First-principles data

ordered Ba$_{1.5}$Sr$_{0.5}$HfS$_4$ (C2)
functional: HSE06
calculated min. direct gap: 3.994 eV
directionally averaged hole effective mass (harmonic mean): 1.620 m0
G$_{VRH}$: 12.39 GPa
Hill-averaged Young's modulus: 32.65 GPa
VRH Poisson's ratio: 0.318
longitudinal sound velocity v$_l$ (polycrystalline): 3.275 km s⁻¹

Sc$_2$AlN$_3$ (I4/mmm), +1% biaxial strain in the (001) plane
functional: PBE0
calculated min. direct gap: 2.201 eV

KNa$_2$Sb (Fm$\bar{3}$m)
functional: HSE12
calculated min. direct gap: 1.628 eV
expt.: band gap 1.0 eV (cubic, AlCu2Mn type, p-type)

Zn$_2$GeO$_4$ (I$\bar{4}$2m), on the lattice of Zn2SiO4
functional: HSEsol
calculated min. direct gap: 3.954 eV
expt.: unstrained Zn2GeO4 (R-3): band gap 4.68 eV

CsAuCdSe$_2$ (Cmme), -0.75% biaxial strain in the (001) plane
functional: HSE06
calculated min. direct gap: 3.068 eV

Pb$_3$SnO$_6$ (R$\bar{3}$), -1% uniaxial strain along [11-20]
functional: HSE06
calculated min. direct gap: 2.475 eV

normal spinel MgAl$_2$O$_4$, +2.4% uniaxial strain along [111], other dimensions held
functional: RS-DDH
calculated min. direct gap: 8.440 eV

Ba$_3$B$_2$Ti$_3$O$_{12}$ (P$\bar{6}$2m)
functional: HSE06
calculated min. direct gap: 4.162 eV

Rb$_2$KTlBr$_4$ (P2/m)
functional: revTPSS
calculated min. direct gap: 4.021 eV

ordered In$_{0.75}$Ga$_{0.25}$Se$_{0.5}$S$_{0.5}$ (R3m)
functional: DD-RSH-CAM+SOC
calculated min. direct gap: 1.756 eV

ordered Cs$_{1.5}$Rb$_{0.5}$Te (P$\bar{4}$m2)
functional: HSE06
calculated min. direct gap: 2.567 eV

MoSTe (Cm), +1.5% uniaxial strain along [010]
functional: rVV10
calculated min. direct gap: 1.048 eV

CsKScInCl$_6$ (R3)
functional: optB88-vdW
calculated min. direct gap: 2.764 eV

Ba2AgN (R3m)
functional: HSE06
calculated min. direct gap: 1.102 eV

BeHgSn$_2$As$_4$ (I$\bar{4}$2m)
functional: HSE06
calculated min. direct gap: 0.443 eV
directionally averaged hole effective mass (harmonic mean): 0.094 m0

ordered WS$_{1.2}$Se$_{0.8}$ (Cm)
functional: DSH
calculated min. direct gap: 2.200 eV

BaMg$_3$O$_4$ (Cmmm)
functional: PBEsol
remark: doubtful: two programs disagree under PBEsol
calculated min. direct gap: 2.223 eV

CaMg3SnN4 (Cm)
functional: HSE06
calculated min. direct gap: 2.027 eV

B8 BaO, started as P63/mmc
functional: rMGGAC
calculated min. direct gap: 3.042 eV
expt.: BaO (NaCl type, Fm-3m): smallest direct gap 3.98 eV (single crystal, 2 K, direct gap at X point)

bismuthinite (Bi$_2$S$_3$), +1.5% biaxial strain in the (100) plane, other dimensions held
functional: HSE06+D3(BJ)
calculated min. direct gap: 1.996 eV
total energy per atom referenced to zero strain: 3.938 meV/atom
half-trace of the in-plane stress tensor (compression negative): 1.695 GPa
expt.: Bi2S3 (Pnma): smallest direct gap 1.7 eV (electrodeposited film)

C6Br4O6Ru2 (C2/m), at 0.5 GPa
functional: HSE06+D3(BJ)
calculated min. direct gap: 3.558 eV

ordered Sc$_{0.25}$In$_{0.25}$Ga$_{0.5}$N (C2/m), on the lattice of ScInAl2N4
functional: B3PW91
calculated min. direct gap: 3.659 eV

γ-InSe (R3m), -3% uniaxial strain along [1-100], other dimensions held
functional: DD-RSH-CAM
calculated min. direct gap: 1.724 eV
expt.: unstrained InSe (rhombohedral, R3m): smallest direct gap 1.35 eV

SnSi7 (I-42m)
functional: vdW-DF3-opt1
calculated min. direct gap: 0.617 eV

rhombohedral WS$_2$, -1.6% uniaxial strain along [1-100]
functional: DD-RSH-CAM
calculated min. direct gap: 2.591 eV
expt.: unstrained WS2 (3R, R3m): smallest direct gap 2.06 eV (77 K, A exciton transition energy, exciton binding not added)

K$_2$PdBr$_4$ (I4/mmm)
functional: r2SCAN
calculated min. direct gap: 1.565 eV
expt.: K2PdBr4 (P4/mmm): optical gap 1.82 eV (single crystal, 8 K, optical absorption)

HfAuAl (F$\bar{4}$3m), +1% biaxial strain in the (001) plane, other dimensions held
functional: SCAN
calculated min. direct gap: 0.849 eV

ordered GaAlTe$_{0.5}$S$_{1.5}$Se (P1)
functional: HISS
calculated min. direct gap: 3.428 eV

ScSn$_3$C$_3$N (Pm)
functional: B1WC
calculated min. direct gap: 2.432 eV

Li2RaGeSe4 (I-42m), +1.6% biaxial strain in the (001) plane, other dimensions held
functional: r²SCAN+D3(BJ)-ATM
calculated min. direct gap: 1.879 eV

SrAs (Immm)
functional: LAK
calculated min. direct gap: 1.050 eV

Cd$_3$HgZn$_2$Te$_6$ (Cm), +3% biaxial strain in the (100) plane, other dimensions held
functional: PBEsol
calculated min. direct gap: 0.284 eV